With DFT-r2SCAN, we obtain for pyrochlore gadolinium ruthenate a ΔHf of -2.40 eV atom⁻¹. Calculations on Sb2SiTe5 in I4/mmm with r²SCAN+rVV10 yield a ΔHf of 0.14 eV atom⁻¹. Calculations on Ti2MoN4 in Amm2 with DFT-r2SCAN yield a ΔHf of -1.32 eV atom⁻¹. Calculations on Li2YSc6ZrV2N11 in Pm with DFT-r2SCAN yield a ΔHf of -1.76 eV atom⁻¹. Calculations on Rb3LuNb2O8 in P-3m1 with DFT-r2SCAN yield a ΔHf of -2.83 eV atom⁻¹. With DFT-r2SCAN, we obtain for cubic perovskite PbVO3 a ΔHf of -2.08 eV atom⁻¹. With DFT-r2SCAN, we obtain for LaGa3O3 in P1 a ΔHf of -2.06 eV atom⁻¹. With DFT-r2SCAN, we obtain for hexagonal FeInO3 a ΔHf of -1.76 eV atom⁻¹. Calculations on GaSiO2(BO3) in P2_1/c with DFT-r2SCAN yield a ΔHf of -2.52 eV atom⁻¹. With DFT-r2SCAN, we obtain for Be6AsP3 in P-3m1 a ΔHf of -0.21 eV atom⁻¹. Calculations on SbBSeS3 in P2_1/c with r²SCAN+rVV10 yield a ΔHf of -0.28 eV atom⁻¹. In the lab, VO2 (P21/c) shows a formation enthalpy of -713.8 kJ/mol (298 K, Kubaschewski thermochemical tables). Calculations on vanadium dioxide (VO2) in Pbcn with r²SCAN+U yield a ΔHf of -2.46 eV atom⁻¹. With r²SCAN+U, we obtain for TaV2O6 in Pc a ΔHf of -2.79 eV atom⁻¹. With DFT-r2SCAN, we obtain for SrYMgZr2N5 in R3m a ΔHf of -1.60 eV atom⁻¹. Calculations on Cu3ScO6 in P2_1/c with DFT-r2SCAN yield a ΔHf of -1.43 eV atom⁻¹. With DFT-r2SCAN, we obtain for TiWO4 in P-1 (non-spin-polarized) a ΔHf of -2.68 eV atom⁻¹. Calculations on ZnIn2SnO6 in R3 with r²SCAN+rVV10 yield a ΔHf of -1.84 eV atom⁻¹. With DFT-r2SCAN, we obtain for PbW2O6 in C2/c (non-spin-polarized) a ΔHf of -2.01 eV atom⁻¹. Calculations on Sr2MgIn2N4 in C2/m with DFT-r2SCAN yield a ΔHf of -0.57 eV atom⁻¹. With DFT-r2SCAN, we obtain for Sn2Ge in P-1 a ΔHf of 0.03 eV atom⁻¹. With r²SCAN+rVV10, we obtain for Be2TeSe in Pmn21 a ΔHf of -0.67 eV atom⁻¹. With DFT-r2SCAN, we obtain for LuMn4C4 in I4/m a ΔHf of -0.11 eV atom⁻¹. Calculations on MnSbO4 in I4_1md with DFT-r2SCAN yield a ΔHf of -1.78 eV atom⁻¹. Calculations on MgB12H9 in C2 with DFT-r2SCAN yield a ΔHf of -0.25 eV atom⁻¹. With DFT-r2SCAN, we obtain for NiAl3SiN5 in R3m a ΔHf of -1.07 eV atom⁻¹. Calculations on LiCaFeN2 in P2_1/c with DFT-r2SCAN yield a ΔHf of -0.75 eV atom⁻¹. Calculations on LiTl2CuSiTe4 in Ima2 with r²SCAN+rVV10 yield a ΔHf of -0.36 eV atom⁻¹. With r²SCAN+rVV10, we obtain for indium antimonate (InSbO4) in Cmmm a ΔHf of -1.77 eV atom⁻¹. With r²SCAN+U, we obtain for Ba3LaMo3O12 in R3c a ΔHf of -2.62 eV atom⁻¹. With DFT-r2SCAN, we obtain for PtAu2MoO6 in Pbcm a ΔHf of -0.96 eV atom⁻¹. Calculations on IrV2O5 in Pmn2_1 with r²SCAN+U yield a ΔHf of -1.97 eV atom⁻¹. With DFT-r2SCAN, we obtain for Sr2CaH6 in P2_1/c a ΔHf of -0.65 eV atom⁻¹.